First-principles data

NbBiO<sub>4</sub> (#15), -1% biaxial strain in the (001) plane by MACE-MPA-0 (machine-learned potential) (remark: without LO-TO splitting) => highest Γ-point phonon frequency 713 cm-1 [experiment: unstrained NbBiO4 (Pnna): highest zone-centre phonon = 894 cm⁻¹ (powder, Raman scattering at room temperature)]
HgMgS<sub>2</sub> (#12) by B3LYP => calculated minimum direct energy gap 3.519 eV
Ca3PBr3 (Pm-3m) by LDA (remark: without LO-TO splitting) => highest Γ-point phonon frequency 239 cm-1
TiAg<sub>2</sub>Cs<sub>2</sub>Se<sub>4</sub> (#21) by r2SCAN => calculated E<sub>gap</sub> 1.62 eV
Mg5Cu (P-62m) by PBEsol => basal-plane resistivity due to electron-phonon scattering at room temperature 7.158 μΩ·cm, c-axis ρ<sub>e</sub>-ph at room temperature 5.148 μΩ·cm, electron-phonon coupling strength λ 0.233, electronic mean free path at room temperature 21.83 nm
Sc<sub>4</sub>NiMg<sub>3</sub> (#229) by r2SCAN (remark: doubtful: the cell and its end members may not have kept one structure) => MgSc–NiSc mixing energy (Pm-3m endmembers as reference) 105.8 meV atom⁻¹
Ti6HfNb2In3 (Cmmm), +2.4% biaxial strain in the (001) plane by r2SCAN => largest Ti–ligand distance in the first coordination shell 3.518 angstrom, perpendicular strain ε<sub>⊥</sub> along the (001) normal -2.669 %
TaNbN2 (P-6) by LDA => heat of formation -1.57 eV atom⁻¹
PdPtRhNb (#119) by r2SCAN => ρλ perpendicular to the c-axis 11.85 10⁻¹⁶ Ω m², bulk resistivity × MFP, c direction 9.297 10⁻¹⁶ Ω m²
MgTaNi2 (Fm-3m) by BEEF-vdW (remark: without LO-TO splitting) => highest Γ-point phonon frequency 318 cm-1
BiSbTe<sub>3</sub> (#10), at 1.5 GPa by r2SCAN+D3(BJ) => lowest ω<sub>opt</sub>(Γ) (< 0 if imaginary) 37.69 cm-1
Au<sub>2</sub>BrI (#113), -1% uniaxial strain along [110] by r2SCAN+D3(BJ) => calculated E<sub>gap</sub> 1.81 eV
wurtzite ZnTe, +1.2% biaxial strain in the (10-10) plane by DD-r2SCANH => calculated E<sub>gap</sub> 2.41 eV [experiment: ZnTe (P63mc): band gap = 2.3 eV (nanostructure, micro-photoluminescence of single nanowires at room temperature)]
AgNi<sub>2</sub>V (#123) by HSE06 => heat of formation 0.13 eV atom⁻¹
Na<sub>2</sub>K<sub>2</sub>GeO<sub>4</sub> (#12), on the lattice of K2Na2SnO4 by PBEsol => calculated E<sub>gap</sub> 0.79 eV
Zn4VPN6 (Cm) by HSE06 => ⟨d<sub>NN</sub>⟩ (V site, 4-fold coordination) 1.807 angstrom
face-centered cubic Rh by r2SCAN => mean density of states in a window of roughly ±0.4 eV centred on E<sub>F</sub> 1.357 states/eV per atom, VRH shear modulus G 168.1 GPa, VRH-averaged elastic modulus E 421.0 GPa, C<sub>11</sub> 455.1 GPa, C<sub>12</sub> 197.5 GPa, C<sub>44</sub> 200.9 GPa [experiment: shear modulus = 150 GPa (fcc, 293 K), Young's modulus = 379 GPa (293 K, low reliability), C11 = 413 GPa (single crystal), C12 = 193.5 GPa (single crystal, 300 K), C44 = 184 GPa (single crystal)]
SiC (#65), +0.8% biaxial strain in the (001) plane by SCAN+rVV10 => calculated E<sub>gap</sub> 0.00 eV [experiment: unstrained SiC (4H polytype, P63mc): band gap = 3.26 eV]
ZnSnAs2 (R3m) by HSE12s => mean density of states in a window of roughly ±0.2 eV centred on E<sub>F</sub> 0.014 states/eV per atom, energy difference ΔE with respect to the I-42d phase 46.41 meV atom⁻¹
MgZn2SeTe2 (P3m1), +2.4% uniaxial strain along [0001] by LDA => average volume per atom 26.7 Å³ per atom
NbAg<sub>2</sub>LiS<sub>4</sub> (#111) by vdW-DF3-opt1 => heat of formation -0.76 eV atom⁻¹
Ti<sub>5</sub>W (#155), on the lattice of WAl5 by MACE-MPA-0 (machine-learned potential) (remark: without LO-TO splitting) => highest Γ-point phonon frequency 306 cm-1
Ca3Al2As4 (C2/c) by PET-MAD-S 1.6 (machine-learned potential) => average volume per atom 24.2 Å³ per atom
LuKSe<sub>2</sub> (#164), -1% biaxial strain in the (10-10) plane by RS-DDH => calculated minimum direct energy gap 3.873 eV